With HSE06, we obtain for ZnO [P4/mmm] (remark: doubtful: the step to a band edge, which was taken from another method's bands, may not hold here) a calculated band gap Eg of 1.2 eV. Measurements on ZnO (phase not stated) find a band gap of 3.4 eV (intrinsic, undoped).
With r2SCAN, we obtain for a sheet of NiSe a calculated band gap Eg of 0.0 eV.
Calculations on an atomically thin sheet of CaI₂ with PBE+D2 yield a calculated band gap Eg of 3.8 eV.
With HSE06@PBE, we obtain for CdK₂Se₂O₆ [R-3m] a calculated band gap Eg of 5.1 eV. Experimentally, it has a band gap of 4.77 eV (powder, UV-vis diffuse reflectance).
With HSE06@PBE, we obtain for AlPS₄ [P-42c] a calculated band gap Eg of 3.5 eV.
With RPBE, we obtain for GaAgSSe [C2] (C2 order) a calculated band gap Eg of 0.6 eV. Measurements on GaAgSSe (alloy, I-42d) find a band gap of 2.33 eV (nanostructure, UV-vis absorption edge extrapolation).
With PBE+D3(BJ), we obtain for Mo₂WTiSe₆Te₂ [Cm] (-0.5% biaxial strain in the (100) plane) a calculated band gap Eg of 0.0 eV.
With GW (G₀W₀@PBE), we obtain for ordered W₀.₅Mo₀.₅SSe [P-6m2] (+0.75% uniaxial strain along [1-100]) (remark: doubtful) a calculated band gap Eg of 0.9 eV. In experiments on W0.5Mo0.5SSe (alloy, P63/mmc), the optical gap is 1.74 eV (nanostructure, UV-Vis absorbance).
With HSE06@PBE, we obtain for ordered InP₀.₇₅As₀.₂₅ [Cm] a calculated band gap Eg of 1.0 eV.
Calculations on zinc-blende GaP with GW (G₀W₀@PBE) yield a calculated band gap Eg of 2.2 eV. Measurements on it find a band gap of 2.24 eV (300 K).
With PBE, we obtain for marcasite-type RuAs2 [Pnnm] (at 8 GPa) a calculated band gap Eg of 0.5 eV. Experiment gives RuAs2 (Pnnm) at ambient pressure an optical gap of 0.8 eV (300 K, direct, approximate).
With GW (G₀W₀@PBE), we obtain for CsI [Pm-3m] (on the lattice of CsBr) a calculated band gap Eg of 5.7 eV. In experiments on unstrained CsI (CsCl type, Pm-3m), the band gap is 6.1 eV (mostly low-temperature values).
Calculations on zabuyelite (Li2CO3) [C2/c] (-2.25% biaxial strain in the (100) plane, other dimensions held) with HSE06@PBE yield a calculated band gap Eg of 7.2 eV. Measurements on unstrained Li2CO3 (C2/c) find an optical gap of 7.5 eV (roughly, between 7.1 and 7.6 eV by the onset's assumed shape, at 295 K, by reflection electron energy loss spectroscopy).
With HSE06@PBE, we obtain for ordered Hf₀.₅Zr₀.₅Se₂ [P2₁/m] a calculated band gap Eg of 1.6 eV.
With HSE06@PBE, we obtain for Ga3Al2BN6 [P3m1] a calculated band gap Eg of 4.0 eV.
Calculations on ordered In₀.₂₅Ga₀.₇₅Sb [R3m] with PBE0+D3(BJ) yield a calculated band gap Eg of 0.6 eV. Experiment gives In0.25Ga0.75Sb (alloy, F-43m) a band gap of 0.5 eV (polycrystal, 300 K, electrical and optical).